DFT results

HgBa2Ca2Cu3O8 (P4/mmm), +1.6% uniaxial strain along [100]
functional: DFT (PBEsol)
E<sub>strained</sub> − E<sub>unstrained</sub>: 1.600 meV per atom
uniaxial stress (tension positive): 2.370 GPa

La3Ni13B2 (P6/mmm)
functional: DFT (PBE)
lattice parameter a: 5.056 Å
unit-cell parameter c: 10.96 Å
observed: a = 5.094 Å (298 K)

monoclinic Ag<sub>2</sub>NiSn (Pm)
functional: DFT (PBE)
volume: 17 Å³/atom

tetragonal LuCrAsS (P4/nmm)
functional: SCAN
DOS near E<sub>F</sub> (about ±0.2 eV): 0.201 states/eV per atom
maximum spin magnetic moment on a single atom: 3.260 μB

monoclinic In<sub>2</sub>GaAlN<sub>4</sub> (Cm), -2% axial strain in the [100] direction
functional: DFT (PBE)
E<sub>strained</sub> − E<sub>unstrained</sub>: 3.506 meV per atom
uniaxial stress (tension positive): -4.058 GPa

hexagonal W<sub>3</sub>MoS<sub>8</sub> (P-6m2), -1.2% axial strain in the [0001] direction
functional: r2SCAN+rVV10
calculated minimum direct band gap: 1.586 eV
observed: Mo0.25W0.75S2 (alloy, P63/mmc): optical gap = 1.9 eV (1 layer, reflectance contrast at room temperature)

ScGa2Al2N5 (P-1)
functional: r2SCAN meta-GGA
calculated energy gap: 2.6 eV

CdMnS2 (I-42d)
functional: DFT (PBE)
maximum spin magnetic moment on a single atom: 3.933 μB